Computed values

Formula & Space group & Method & Bulk modulus B0 [GPa] & observed \\
\hline
orthorhombic PbCsCl3 & Pnma, no. 62 & r2SCAN+rVV10 & 24 & bulk modulus = 19 GPa (orthorhombic perovskite, 300 K, high-pressure synchrotron powder XRD) \\
Hg3SrB4O10 & P1, no. 1 & r2SCAN & 45 & - \\
CdTeO3 & Pbca, no. 61 & r2SCAN+rVV10 & 44 & - \\
Ti2WSi6 & C222 & r2SCAN & 178 & - \\
Ta2Fe4GaAl & P4/mmm & PBEsol & 242 & - \\
Sn3Ca9Si4O16I8 & P1, no. 1 & r2SCAN+rVV10 & 32 & - \\
Ba-Cu-Sn compound Ba4Cu7Sn19 & I-43m, no. 217 & r2SCAN+rVV10 & 51 & - \\
half-Heusler SnCoV & - & r2SCAN & 163 & - \\
zirconium silicide Zr2Si3 & Pmmn, no. 59 & r2SCAN & 136 & - \\
Cs2PbSi & I-42d & r2SCAN & 13 & - \\
ordered SrIn1.5Ga0.5As2 & P3m1, no. 156 & r2SCAN & 52 & - \\
KSiAs & P63mc, no. 186 & r2SCAN+rVV10 & 41 & - \\
lanthanum ruthenium iridium boride La3Ru4Ir4B6 & Fmmm, no. 69 & r2SCAN & 214 & - \\
K2LaAg(BO3)2 & P21/c & r2SCAN & 60 & - \\
Cu5S2Cl3 & Cm, no. 8 & r2SCAN & 56 & - \\
CaB2C16 & C2/m, no. 12 & r2SCAN & 111 & - \\
GaSiCN & P3m1 & r2SCAN & 213 & - \\
samarium aluminum oxide Sm4Al2O9 & P21/c, no. 14 & r2SCAN & 135 & - \\
SnGeSi4 & P2/m, no. 10 & r2SCAN & 78 & - \\
Sc-Mn-Fe compound ScMnFe4 & F-43m, no. 216 & r2SCAN & 110 & - \\
cubic MoBaO3 & - & r2SCAN+rVV10 & 190 & - \\
Cd2AsI & I-42d, no. 122 & PBEsol & 33 & - \\
Ru2Ir2BeSi2 & Pnma & r2SCAN & 271 & - \\
zirconium molybdenum nitride Zr5MoN & Fd-3m, no. 227 & PBEsol & 141 & - \\
niobium technetium hydride Nb4Tc4H & P4/mmm, no. 123 & r2SCAN & 249 & - \\
titanium tin oxide Ti2SnO6 & C2/c, no. 15 & r2SCAN & 204 & - \\
lithium copper germanide LiCu2Ge & Fm-3m, no. 225 & r2SCAN & 103 & - \\
calcium tin tungsten oxide CaSnWO6 & P312, no. 149 & r2SCAN & 106 & - \\
rubidium aluminum oxide RbAlO2 & Pbca, no. 61 & r2SCAN & 74 & - \\
ErHgTl & P63mc & r2SCAN & 69 & - \\
copper iron aluminum oxide Cu2FeAlO4 & P2/c, no. 13 & r2SCAN+U & 171 & - \\
copper ruthenium selenide CuRuSe4 & P21/c, no. 14 & r2SCAN & 102 & - \\